First-principles data

tetragonal spinel V2ZnO4, at 2 GPa | PBEsol | mean atomic volume: 10.2 A^3/atom [expt.: V2ZnO4 (Fd-3m) at ambient pressure: volume 10.62 Å³/atom (diffraction)]
Pd6AlTe (space group No. 123) | optB88-vdW | mean atomic volume: 16.3 A^3/atom
Ni6Co2FeMn3 (space group No. 25), -2% biaxial strain in the (001) plane | r2SCAN (remark: doubtful: it relaxed to a cell whose proportions differ from the given one's by over 8%) | mean atomic volume: 11.2 A^3/atom
CoNa2F6 (space group No. 225) | PBEsol (remark: doubtful) | mean atomic volume: 11.9 A^3/atom
chalcopyrite silver gallium selenide (space group No. 122), at 1 GPa | HSE06 | mean atomic volume: 24.6 A^3/atom [expt.: AgGaSe2 (I-42d) at ambient pressure: volume 24.26 Å³/atom (diffraction)]
LaMn2 (space group Fd-3m) | vdW-DF (remark: not the ground state) | mean atomic volume: 20.7 A^3/atom
Al7NSb6 (space group No. 119) | PET-OMat-S (machine-learned potential) | mean atomic volume: 26.2 A^3/atom
kesterite copper zinc germanium sulfide | PBEsol | mean atomic volume: 18.2 A^3/atom
Mg2Pb2Zn3S7 (space group Cm) | PBEsol | mean atomic volume: 23.3 A^3/atom
NiAs-type niobium monosulfide | PBEsol | mean atomic volume: 15.1 A^3/atom [expt.: volume 15.42 Å³/atom (diffraction)]
Ni2Pt3Ir5 (space group No. 8), Cm order with 55% unlike pairs | PBEsol | mean atomic volume: 13.7 A^3/atom
ordered Zr0.5Ti0.5O2 (space group No. 47), -2.4% uniaxial strain along [010] | rigid-ion Morse (force field) | mean atomic volume: 11.6 A^3/atom